Computed values

According to rSCAN, O₂SeV₂ [I4₁md] (at p = 4.5 GPa) has a net magnetization of 0.62 μB/atom.

According to revTPSS, CoFe₂Pd [P6̄m2] (in the MnFe₂Co lattice) has a net magnetization of 1.69 μB/atom.

According to PBE+U, iron orthoniobate [F222] has a net magnetization of 0.00 μB/atom.

According to PBE+D3(BJ), HfSSe₃V [P3m1] (uniaxial [11̄00] strain of +0.5%) has a net magnetization of 0.18 μB/atom.

At the PBE+U level, Co₂Cu₃Li₈O₁₀ [Cm] shows a net magnetization of 0.04 μB/atom.

At the GGA-PBE level, CoMn₂Ni [Pmmm] (+2.25% isotropic strain within the (100) plane) shows a net magnetization of 0.32 μB/atom.

According to PBE+U, Ge₂Mn₂O₅ [P3̄m1] has a net magnetization of 0.71 μB/atom.

At the r²SCAN level, Co₆MnO₈ [R3̄m] shows a net magnetization of 0.20 μB/atom.

At the HSEsol level, Ba₃O₉Ru₂Sn [Cmmm] shows a net magnetization of 0.27 μB/atom.

According to GGA-PBE, Cr3Fe3Sn2 [P-6m2] (+2% uniaxial strain along [0001], other dimensions held) has a net magnetization of 0.91 μB/atom.

At the optB88-vdW level, Co3Sn2S2 [R-3m] (+4.5% biaxial strain in the (10-10) plane) shows a net magnetization of 0.14 μB/atom. When unstrained Co3Sn2S2 (shandite, R-3m) is measured, the saturation moment per atom is 0.124 μB (single crystal).

At the r²SCAN level, HfV2SnO8 [I-42m] shows a net magnetization of 0.17 μB/atom.

According to r²SCAN, F₇LiNaNi₂ [C2/m] has a net magnetization of 0.19 μB/atom.

According to vdW-DF-cx, a sheet of Pt₂S₆V has a net magnetization of 0.11 μB/atom.

At the GGA-PBEsol level, MoNbO₈V₂ [Cmmm] (uniaxial [001] strain of +0.8%) shows a net magnetization of 0.30 μB/atom.

At the HSE level, O₆Pb₂RuTi [I4/m] (+1.6% [001] uniaxial strain, lateral dimensions fixed) shows a net magnetization of 0.20 μB/atom.

At the r2SCAN+rVV10 level, ReSe₄Sn [P2/m] (at p = 0.5 GPa) shows a net magnetization of 0.11 μB/atom.

According to GGA-PBEsol, FeNi₆Pt [P4/mmm] (under +3.38% shear between [100] and [001]) has a net magnetization of 0.86 μB/atom.

According to GGA-PBE, Ni3Pd [Cmmm] has a net magnetization of 0.53 μB/atom. As measured, Ni0.75Pd0.25 (alloy, Fm-3m) has a saturation moment per atom of 0.59 μB.

According to GGA-PBEsol, Au₂CoCu [C2/m] (+2% isotropic strain within the (100) plane) has a net magnetization of 0.42 μB/atom.

At the r²SCAN level, AlGaMn₂Pb₂ [P4mm] shows a net magnetization of 1.19 μB/atom.

At the AM05 level, ReFeAs [P-62m] shows a net magnetization of 0.08 μB/atom.

According to GGA-PBEsol, Co [Fm-3m] (-2.4% biaxial strain in the (001) plane) has a net magnetization of 1.59 μB/atom. Measurements on unstrained Co (close-packed cubic, Fm-3m) find a saturation moment per atom of 1.7 μB.

At the PBE+U level, Li₄Mn₃O₁₂V₃ [F222] shows a net magnetization of 0.73 μB/atom.